Simulation summary

| Crystal | Space group | Theory | Result | experiment |
|---|---|---|---|---|
| Cs2SiF6 | Fm-3m | TPSS | calculated smallest direct gap 7.818 eV | - |
| Mo | Im-3m | PET-OMAD-S (machine-learned potential) | volume 15.3 A^3/atom | volume = 15.59 Å³/atom (diffraction) |
| rock-salt HfN | - | DFT-PBE | volume 11.7 A^3/atom | volume = 11.53 Å³/atom (diffraction) |
| ordered CsI0.25Cl0.75 | Im-3m | DFT (LDA) | volume 34.7 A^3/atom | - |